According to PET-OMat-S (machine-learned potential), C (No. 227) (-1.2% strain applied along the [111] axis) has a strain-induced change in total energy of 3.043 meV/atom and a uniaxial normal stress (compression negative) of -14.28 GPa.
At the DFT-PBEsol level, Cu2TlAlS4 (No. 121) shows a G_VRH of 27.96 GPa, an isotropic Young's modulus in the Voigt–Reuss–Hill (VRH) scheme of 74.84 GPa, an elastic stiffness c11 of 99.15 GPa, an elastic stiffness c12 of 65.98 GPa, an elastic stiffness c13 of 65.89 GPa and an elastic stiffness c33 of 100.0 GPa.
According to DFT-PBEsol, In2Al2P3As (No. 160) has an average volume per atom of 23.4 Å³ per atom.
At the DFT-r2SCAN level, AlP (No. 136) shows a ρ of 2.246 g cm⁻³, a nearest-neighbor distance averaged over all atoms of 2.352 angstrom, an a of 6.635 angstrom, a unit-cell parameter c of 3.893 angstrom and an average P-site bond length (4 nearest neighbors) of 2.369 angstrom. When AlP (cubic, F-43m) is measured, the density is 2.4 g/cm³ (300 K).
At the r2SCAN+rVV10 level, GeAs4STe6 (No. 164) shows a ρ of 6.048 g cm⁻³, a nearest-neighbor distance averaged over all atoms of 2.824 angstrom, an a of 4.013 angstrom, a unit-cell parameter c of 23.04 angstrom and an average As-site bond length (6 nearest neighbors) of 2.842 angstrom.
At the PET-OMAD-S (machine-learned potential) level, Hg5Se3Te2 (C2/m) (remark: without LO-TO splitting) shows a maximum zone-center phonon frequency (no LO-TO splitting) of 137 1/cm.
At the MACE-MPA-0 (machine-learned potential) level, Ta2Ti2GeSi (No. 99) (with the lattice vectors of Zr2Ti2GeSi) (remark: without LO-TO splitting) shows a maximum zone-center phonon frequency (no LO-TO splitting) of 295 1/cm.
At the r2SCAN+SOC level, SrAg2Ge2 (No. 139) shows an average volume per atom of 21.5 Å³ per atom. In the lab, SrAg2Ge2 (I4/mmm) shows a volume of 21.49 Å³/atom (diffraction).
At the SCAN+rVV10 level, Heusler Co2MnSb (Fm-3m) (at 3 GPa) shows a density of states N(E) averaged over approximately EF ± 0.2 eV of 0.191 states/eV per atom, a mean Fermi speed of 8.341 10⁵ m/s, a spin polarisation in the vicinity of the Fermi level of 99.93 % and a maximum local spin moment of 3.599 μB.
At the BEEF-vdW level, Ba2Ni3Ga (No. 25) shows an average volume per atom of 24.4 Å³ per atom.
At the DFT-r2SCAN level, Cu3SbS4 (No. 215) shows an average volume per atom of 19.4 Å³ per atom. When Cu3SbS4 (I-42m) is measured, the volume is 19.55 Å³/atom (diffraction).
At the WC level, AgGaGeSe4 (No. 82) shows a bulk modulus B0 of 37 GPa.
At the DFT-PBEsol level, BiSe2 (No. 72) shows an average volume per atom of 27.4 Å³ per atom.
According to optB86b-vdW, ZrWSe2Te2 (No. 10) has an average volume per atom of 24.7 Å³ per atom.
According to DFT-r2SCAN, ScTiRuFe (No. 216) (remark: doubtful) has a net magnetic moment μ of 0.16 μB per atom.
According to DFT-PBEsol, LaHf2Ni (No. 123) has a bulk modulus B0 of 84 GPa.